Compound	Space group	Case	experiment	Functional	Remark	Result
Ge3Si	P3m1	(11-20) surface, 8.0 Å layer with hydrogen surface passivation	-	r2SCAN	-	electron affinity 3.25 eV
ZrO2 (zirconium dioxide)	P4_2/nmc	(100) surface, 14.3-Å-thick slab	bulk ZrO2 (tetragonal, P42/nmc): band gap = 5.8 eV	PBE0@PBE	-	calculated band gap 6.14 eV
TiGeO4	P2_1/c	-	-	SCAN	-	volume 9.9 Å³/atom
MgGeN2 (magnesium germanium nitride)	P3m1	(11-20) surface, 9.6-Å-thick slab	-	PBE	-	electron affinity 4.01 eV
GeC (germanium carbide)	P3m1	neutral missing germanium atom (site 3 of 5), 30-atom host supercell	-	r2SCAN	doubtful: the moment doesn't fit the electron count, so bands are partly filled on this k-mesh	net spin moment of the cell 3.521 μB; largest spin moment on one atom 0.519 μB
InAlN2	R-3m	-	Al0.5In0.5N (alloy, wurtzite, P63mc): optical gap = 2.56 eV (film, sputtered on sapphire, degenerate n-type 10^20-10^21 cm-3, Burstein-Moss shifted)	HSE06@PBE	-	calculated widest gap near the Fermi level 3.103 eV; calculated gap between filled and empty levels 3.103 eV
SnGeSe2	Pmc2_1	-	-	rev-vdW-DF2	-	volume 25.4 Å³/atom
NiFe	R-3m	(11-20) surface, 4.9-Å-thick slab	-	PBEsol	-	work function 4.39 eV
Cu2Al3	-	(010) film, ~9 Å slab cut parallel to {331} of the cubic parent structure, with Mg occupying the outermost Al sites	-	r2SCAN	-	work function 3.75 eV
Si3C	R3m	-	-	GFN1-xTB (tight binding)	doubtful: it relaxed to a cell whose proportions differ from the given one's by over 8%	density of states within about 0.4 eV of the Fermi level 0.123 states/eV per atom
Th2Ag	I4/mcm	-	-	PET-MAD-S 1.6 (machine-learned potential)	-	elastic constant C44 22.81 GPa; Poisson's ratio (Hill average) 0.346; longitudinal speed of sound in a polycrystal 3.042 km/s; transverse speed of sound in a polycrystal 1.476 km/s; elastic Debye temperature 162.8 K
TaNb2WO8	Cmm2	-	-	MACE-MPA-0 (machine-learned potential)	doubtful: it relaxed to a cell whose proportions differ from the given one's by over 8%	bulk modulus 171 GPa
HfFe2	Fd-3m	-	-	PBEsol	-	density of states within about 0.4 eV of the Fermi level 0.880 states/eV per atom; spin polarisation near the Fermi level -8.34 %; largest spin moment on one atom 1.759 μB
La2Ni2I	P-6m2	(11-20) surface, 4.1-Å-thick slab	-	MACE-MPA-0 (machine-learned potential)	-	surface energy 0.67 J/m2
diamond-cubic Ge	Fd-3m	P substituting for Ge, 1 in 32	-	r2SCAN	-	lattice constant a 5.677 Å; mean distance from the doped site to its 4 nearest neighbours 2.427 Å; change in volume per atom 0.194 %
TiSnGe2O8	Cmmm	neutral antisite tin on the germanium sublattice, 24-atom host supercell	-	PBEsol	-	mean outward shift of the defect site's first shell of neighbours 0.114 Å; largest shift of a host atom 0.148 Å
MgGeO3 (magnesium metagermanate)	R32	neutral interstitial oxygen, 40-atom host supercell	undoped MgGeO3 (Pbca): optical gap = 5.68 eV (polycrystal, 295 K, diffuse reflectance)	PBE	-	calculated widest gap near the Fermi level 2.918 eV; calculated gap between filled and empty levels 2.918 eV
B4 magnesium sulphide	-	(10-10) surface, 3.5-Å-thick slab	-	WC	-	ionization energy 6.39 eV
Ga4Al3InSb8	R3m	-	-	SevenNet-l3i5 (machine-learned potential)	-	elastic constant C44 15.22 GPa; highest zone-centre vibration of the computed cell 271.9 cm⁻¹; energy of mixing from GaAlSb2 and GaInSb2 in the R3m structure 1.845 meV/atom; Poisson's ratio (Hill average) 0.290; Vickers hardness (empirical estimate) 2.549 GPa; longitudinal speed of sound in a polycrystal 3.413 km/s
Hf2CH	R-3m	(11-20) surface, 4.9-Å-thick slab	-	PBEsol	-	density of states within about 0.2 eV of the Fermi level 0.537 states/eV per atom
InGaSb2	Pmn2_1	(100) surface, 6.7-Å-thick slab	-	PBEsol	-	surface energy 0.43 J/m2
SiSn	R3m	neutral missing tin atom (next to 1 Si and 3 Sn), 32-atom host supercell	-	PBE	-	density of states within about 0.4 eV of the Fermi level 0.257 states/eV per atom
Cd5S3Se2	R3m	-	-	PBE	-	calculated smallest direct gap 0.731 eV
Hf4ZrTiN6	Cm	-	-	LAK	doubtful: it includes the strain energy of another functional's geometry	energy of formation -1.81 eV/atom
Lu4S5O	C2	(100) surface, 19.6 Å film	-	PBEsol	-	ionization energy 5.59 eV
Ge3N4 (germanium(IV) nitride)	I-43d	neutral interstitial nitrogen, 28-atom host supercell	-	SCAN	-	net spin moment of the cell 1 μB; largest spin moment on one atom 0.370 μB
TaRhTe4	Pmn2_1	-	-	PBE	-	density of states within about 0.4 eV of the Fermi level 0.291 states/eV per atom
InAlTe2	-	sheet	-	optB86b-vdW	doubtful	ionization energy 5.11 eV
2H-tantalum(IV) sulfide	-	sheet, thickness of 5 layers	-	PBE+D3(BJ)	-	cleavage energy 0.59 J/m2
LaYScAlO6	R3	lanthanum-site barium, site fraction 1/4	-	MACE-MPA-0 (machine-learned potential)	-	substitution energy 3.31 eV
MgZnO2	Pmc2_1	(010) surface, 11.2-Å-thick slab	-	HSE06@PBE	-	electron affinity 3.01 eV
quartz-type germania	-	neutral fluorine in an interstitial position, 27-atom host supercell	undoped GeO2 (hexagonal, quartz type, P3121): band gap = 6.6 eV	HSE06@PBE	doubtful	calculated widest gap near the Fermi level 2.560 eV